DFT results

According to GFN1-xTB (tight binding), tetragonal ZrMoS₅ (No. 107) (pressurized to 4 GPa) has an atomic volume of 23 Å^3/atom. According to PBEsol, orthorhombic ScInN₂ (No. 31) has an atomic volume of 15 Å^3/atom. At the LDA level, cristobalite-type germanium oxide (No. 92) shows an atomic volume of 14 Å^3/atom. Experimentally, GeO2 (P42/mnm) has a volume of 9.21 Å³/atom (diffraction). At the PBEsol level, hexagonal silicon carbide (No. 194) shows an atomic volume of 8 Å^3/atom. Measurements on SiC (24-layer polytype, R3m) find a volume of 10.37 Å³/atom (diffraction). According to PBE, tetragonal Hf₃ZrO₈ (No. 115) has an atomic volume of 11 Å^3/atom. According to r²SCAN, rhombohedral copper chromium disulfide (No. 160) (biaxial ε∥ = +2%, (0001) plane) has an atomic volume of 17 Å^3/atom. Measurements on unstrained CuCrS2 (R3m) find a volume of 16.20 Å³/atom (4 K, diffraction). At the PET-MAD-S 1.6 (machine-learned potential) level, tetragonal RbCu₄Te₃ (No. 123) (biaxial ε∥ = +1.5%, (001) plane) shows an atomic volume of 24 Å^3/atom. At the PBE level, orthorhombic YGaAlN₃ (No. 44) (pressurized to 4 GPa) shows an atomic volume of 11 Å^3/atom. At the PBEsol level, cubic ZnMgFeH₆ (No. 216) shows an atomic volume of 7 Å^3/atom. According to PBEsol, hexagonal TiNbAlC (No. 187) (biaxial ε∥ = +1%, (0001) plane) has an atomic volume of 14 Å^3/atom. According to CHGNet 0.3.0 (machine-learned potential), trigonal Ti₃O (No. 149) has an atomic volume of 14 Å^3/atom. In the lab, Ti3O (P-31c) shows a volume of 13.72 Å³/atom (diffraction). According to PBE, A-type yttrium(III) oxide (biaxial ε∥ = +3%, (112̄0) plane) has an atomic volume of 14 Å^3/atom. In the lab, unstrained Y2O3 (Ia-3) shows a volume of 14.89 Å³/atom (diffraction). According to PBEsol, monoclinic In₅Al₂GaTe₈ (No. 5) has an atomic volume of 30 Å^3/atom. At the PET-OMAD-S (machine-learned potential) level, W2MoSi6 (C222) (+1.6% uniaxial strain along [100]) shows an atomic volume of 13 Å^3/atom. At the MACE-MPA-0 (machine-learned potential) level, orthorhombic BaPbTi₂O₆ (No. 38) (uniaxial strain ∥ [001]: -1.6%) shows an atomic volume of 13 Å^3/atom. At the PBEsol level, La2GaAlSe6 (P4/mmm) shows an atomic volume of 24 Å^3/atom. At the PBE level, trigonal In₂Ga₃AlSb₆ (No. 156) shows an atomic volume of 32 Å^3/atom. At the PET-OMat-S (machine-learned potential) level, orthorhombic TbNi₄Si (No. 65) (biaxial ε∥ = +1%, (001) plane) shows an atomic volume of 14 Å^3/atom. At the PBE level, monoclinic Sm₂Mn₁₇C₂ (No. 12) shows an atomic volume of 13 Å^3/atom. According to EAM (force field), tetragonal NiFe (No. 123) has an atomic volume of 11 Å^3/atom. According to SevenNet-l3i5 (machine-learned potential), orthorhombic MgZnO₂ (No. 25) (Pmm2 ordering) has an atomic volume of 12 Å^3/atom. At the PET-OMat-S (machine-learned potential) level, orthorhombic Si₃C₂Ge (No. 25) (biaxial ε∥ = +1.6%, (010) plane) shows an atomic volume of 14 Å^3/atom. According to r²SCAN, rhombohedral Zr₃Ge₃N₈ (No. 146) has an atomic volume of 13 Å^3/atom. According to rigid-ion Morse (force field), rhombohedral SrAl₂TiO₆ (No. 155) has an atomic volume of 11 Å^3/atom. According to GFN1-xTB (tight binding), monoclinic Ge₃Si₇ (No. 8) (biaxial ε∥ = -1%, (100) plane) has an atomic volume of 22 Å^3/atom. At the PBE level, trigonal GaAlN₂ (No. 156) (ordered, space group P3m1, 33% unlike pairs) shows an atomic volume of 11 Å^3/atom. At the PBEsol level, orthorhombic Sb₂GaPAs₂ (No. 44) shows an atomic volume of 27 Å^3/atom. According to PET-OMat-S (machine-learned potential), tetragonal Sr₂TiMnO₆ (No. 123) (uniaxial strain ∥ [100]: +1%) (remark: not the ground state) has an atomic volume of 12 Å^3/atom. According to rigid-ion Morse (force field), orthorhombic BaSrZrTiO₆ (No. 25) (biaxial ε∥ = +3%, (001) plane) (remark: doubtful) has an atomic volume of 14 Å^3/atom. At the PBE level, tetragonal RuFe₂Co (No. 123) shows an atomic volume of 12 Å^3/atom. According to PET-OMat-S (machine-learned potential), CaMoO3 (Cmcm) (-4.5% biaxial strain in the (001) plane) (remark: doubtful: it relaxed to a cell whose proportions differ from the given one's by over 8%) has an atomic volume of 11 Å^3/atom. Measurements on unstrained CaMoO3 (Pnma) find a volume of 11.84 Å³/atom (diffraction). At the SevenNet-l3i5 (machine-learned potential) level, rhombohedral Ta₅CN₄ (No. 166) (pressurized to 4.5 GPa) shows an atomic volume of 11 Å^3/atom.